First-principles data

DFT-r2SCAN gives AuCu3-type ScIn₃ ((111) biaxial strain, ε = -0.5%) a volume of 22.6 Å³/atom. In the lab, unstrained ScIn3 (Pm-3m) shows a volume of 22.18 Å³/atom (diffraction).

DFT-PBEsol predicts that SrCu₂Ge₂ [I4/mmm, #139] has a volume of 18.0 Å³/atom.

CHGNet 0.3.0 (machine-learned potential) predicts that ordered Ga₀.₅Al₀.₅P₀.₇₅As₀.₂₅ [Amm2, #38] has a volume of 21.4 Å³/atom.

DFT-PBEsol predicts that WS₂ (tungsten disulfide) [P4₂/mnm, #136] has a volume of 18.0 Å³/atom. As measured, WS2 (R3m) has a volume of 17.74 Å³/atom (diffraction).

DFT-PBEsol gives face-centered cubic cobalt a volume of 10.4 Å³/atom. Experiment gives it a volume of 11.13 Å³/atom (diffraction).

DFT-PBEsol predicts that C15 CaAl2 [Fd-3m] (at 2 GPa) has a volume of 20.2 Å³/atom. As measured, CaAl2 (Fd-3m) at ambient pressure has a volume of 21.49 Å³/atom (diffraction).

revPBE gives ordered Sn₀.₂₅Si₀.₂₅Ge₀.₅ [P4̄m2, #115] a volume of 26.2 Å³/atom.

DFT-PBE gives Zr₂V₃N₅ [R3̄m, #166] a volume of 10.1 Å³/atom.

PW91 gives Y4Pd4AlBi [P4/m] (+3% uniaxial strain along [100]) a volume of 22.5 Å³/atom.

DFT-PBE gives PbSnSTe [Pmm2, #25] a volume of 31.9 Å³/atom.

DFT-PBEsol predicts that GeSi₂ [Imm2, #44] ((001) biaxial strain, ε = +1.6%) has a volume of 21.2 Å³/atom.

TPSS gives ordered PbTe₀.₅S₀.₅ [P4/mmm, #123] a volume of 31.1 Å³/atom.

SevenNet-l3i5 (machine-learned potential) gives ramsdellite MnO2 [Pnma] (+3% biaxial strain in the (001) plane) a volume of 10.9 Å³/atom. Experimentally, unstrained MnO2 (Pnma) has a volume of 9.96 Å³/atom (diffraction).

PET-OMat-S (machine-learned potential) gives SbNi2AlO6 [R3] a volume of 10.3 Å³/atom.

DFT-PBE predicts that ScFeGa [Amm2, #38] has a volume of 15.7 Å³/atom.

PET-OMAD-S (machine-learned potential) predicts that W2MoS9 [Cmmm] has a volume of 27.0 Å³/atom.

PET-MAD-S 1.6 (machine-learned potential) predicts that ordered Hf₀.₅Zr₀.₅Si₀.₅Ge₀.₅ [Pm, #6] ((001) biaxial strain, ε = -2%) has a volume of 17.5 Å³/atom.

PET-MAD-S 1.6 (machine-learned potential) predicts that Ta2V3CN4 [Cm] has a volume of 9.6 Å³/atom.

GFN1-xTB (tight binding) gives Pb₄SnSe₅ [I4/mmm, #139] a volume of 25.2 Å³/atom.

DFT-PBEsol gives Co3NiAl4 [R3] a volume of 11.9 Å³/atom.

RPBE gives CuHgO2 [P3m1] a volume of 15.2 Å³/atom.

MACE-MPA-0 (machine-learned potential) gives ordered Si₀.₂₅Ge₀.₇₅O₂ [Immm, #71] ((001) biaxial strain, ε = -3%) a volume of 8.8 Å³/atom.

DFT-r2SCAN predicts that Nb2Cd3Sb4 [P-43m] has a volume of 29.2 Å³/atom.

DFT-PBE gives Si₄Ge₃C [P4̄3m, #215] a volume of 18.6 Å³/atom.